Computed values

| compound | space group | measured | method | atomic volume [Å³/atom] |
|---|---|---|---|---|
| Ba$_{2}$SiO$_{4}$ | I4/mmm, tetragonal | Ba2SiO4 (Pnma): volume 15.84 Å³/atom (diffraction) | r2SCAN | 14.0 |